[SevenNet-l3i5 (machine-learned potential)] rock-salt VC, (001) surface plane, film 16.6 angstroms in thickness: specific surface energy = 1.48 J/m^2; vs expt.: VC (Fm-3m): mean surface energy 1.35 J/m²
[MACE-MPA-0 (machine-learned potential)] Hf5Ga3 (P6_3/mcm), neutral point defect Hf_Ga, in the gallium-rich limit, using a cell of 32 atoms: energy of formation = 3.03 eV
[PBEsol] CoAl3 (Pm-3m), point defect Ni_Co, 11.1% Ni doping: unit cell dimension a = 3.767 angstrom, doped-site bond distance d_avg, averaged over the 12 nearest neighbours = 2.680 angstrom, relative variation of the volume per atom = 0.326 %
[PBE+D3(BJ)] NbWS2Se2 (P-6m2), point defect Sb_Nb, substitution level 1/4: density of states N(E) averaged over approximately E_F ± 0.4 eV = 0.238 states/eV per atom
[HSE06] ordered MgS0.6Se0.4 (Cm), (010) surface plane, film 4.1 angstroms in thickness: electron affinity (EA) = 2.93 eV
[PBE0@PBE] orthorhombic GeS, sheet, layer count 1: calculated VBM–CBM gap = 2.94 eV; vs expt.: GeS (Pnma): band gap 1.6 eV (nanostructure, 60 layers, absorption edge)
[r2SCAN] Mg3ZnSiGeO8 (P3m1): unit cell dimension a = 5.960 angstrom, lattice constant c = 4.861 angstrom
[PBEsol] ScTaO4 (Cmmm), neutral point defect Ta_Sc, 24-atom supercell, referenced to the pure elements (remark: doubtful: it includes the strain energy of another functional's geometry): energy of formation = 3.27 eV